Computed values

We ran r2SCAN on Mo3B4O15 (Pm) and found that its formation energy is -2.25 eV per atom.

We ran the learned potential PET-MAD, at its own relaxed structure and not DFT's on beryllium phosphide (Be5P6) (Pnn2) and found that its equilibrium volume predicted by a machine-learned interatomic potential is 15.06 Å^3/atom, its formation energy ΔE_f with structures relaxed and evaluated by a machine-learned interatomic potential is -0.175 eV per atom and its MLIP energy above competing phases (MLIP-relaxed structures) is 196 meV per atom.

When manganese nickel silicide (Mn2Ni3Si3) (P21/m) is calculated with r2SCAN, the calculated density is 6.43 g/cm3, the formation energy ΔE_cp relative to the most competing phases is 53 meV per atom, the cohesive energy is 4.76 eV per atom and the density of states at the Fermi level is 0.24 per eV per atom.

When CaLa2ZrSe6 (P-31m) is calculated with r2SCAN, the atomic volume is 33.2 Å^3/atom.

When intermetallic Fe3Zn (Fm-3m) (double counting: fixed, bands: pbesol, kelvin: 600) is calculated with PBEsol+DMFT at 600 K with a fixed double counting, the magnetic-ion contribution to the states at the poorer edge of the DMFT gap (0 if there is no gap or a wide band sets it) is 0.00 %.

When copper iron rhodium oxide (CuFeRh2O5) (P-6m2) is calculated with r2SCAN+U, the FM stabilisation energy against the most favourable competing order is -295 meV per magnetic atom.

When SrMg4O5 (Cmc21) is calculated with r2SCAN, the formation energy is -2.90 eV per atom.

When FeTiO3F (Cc) is calculated with HSE06, the average altermagnetic splitting ⟨ΔE⟩ from HSE06 is 0.142 eV.

We ran r2SCAN on intermetallic HfFeRh2 (I4/mmm) and found that its bulk modulus K is 198 GPa.

We ran r2SCAN+rVV10 on scandium selenite (P63/m) and found that its atomic volume is 15.2 Å^3/atom. In the lab, it shows a volume of 15.68 Å³/atom (diffraction).

We ran r2SCAN+rVV10 on Fr3KPt2BiSb3 (P21/m) and found that its bulk modulus K is 18 GPa.

We ran r2SCAN+rVV10 on tin selenide (SnSe3) (P1) and found that its formation energy is -0.31 eV per atom.